DFT (PBE) gives WMo5N6 (space group C2/m) a V/N of 10.1 A^3/atom. DFT (r2SCAN) predicts that GeO8Si3 (space group P3) has a V/N of 16.1 A^3/atom. MACE-MPA-0 (machine-learned potential) gives Cr3PSi (space group P-42_1m) a V/N of 13.3 A^3/atom. DFT (PBEsol) gives TiSi3O8 (space group C2/m) a V/N of 8.5 A^3/atom. PET-OMAD-S (machine-learned potential) gives N3PW (space group Amm2) (-1% biaxial strain in the (010) plane) a V/N of 13.2 A^3/atom. PET-MAD-S 1.6 (machine-learned potential) predicts that hafnium nitride (space group P6_3/mmc) (at 5 GPa, started as P63/mmc) has a V/N of 11.3 A^3/atom. As measured, HfN (Fm-3m) at ambient pressure has a volume of 11.53 Å³/atom (diffraction). r2SCAN+rVV10 gives Ge3O8Sn5 (space group Cm) (at 1.5 GPa) a V/N of 15.7 A^3/atom. PET-OMat-S (machine-learned potential) gives AsISn2 (space group R-3m) (at 3 GPa) a V/N of 29.4 A^3/atom. DFT (PBEsol) gives CN3NbTa3 (space group Cm) (at 3 GPa) a V/N of 12.9 A^3/atom. r2SCAN+D3(BJ) predicts that Al2B4N5P (space group P3m1) (at 6 GPa) has a V/N of 10.4 A^3/atom. DFT (PBE) predicts that GdGe2V2 (space group I4/mmm) has a V/N of 17.8 A^3/atom. PBE+U gives CoCrF5 (space group Cmcm) a V/N of 13.2 A^3/atom. GFN1-xTB (tight binding) gives Pb4SSe2Te (space group R3m) (+0.5% biaxial strain in the (0001) plane) a V/N of 26.3 A^3/atom. PET-OMAD-S (machine-learned potential) predicts that Al2Cd3Pt3 (space group Pmm2) has a V/N of 16.3 A^3/atom. MS2 predicts that magnesium germanium nitride (space group P3m1) has a V/N of 12.0 A^3/atom. DFT (r2SCAN) gives diamond-cubic Ge (space group Fd-3m) a V/N of 22.9 A^3/atom. Measurements on it find a volume of 22.63 Å³/atom (diffraction).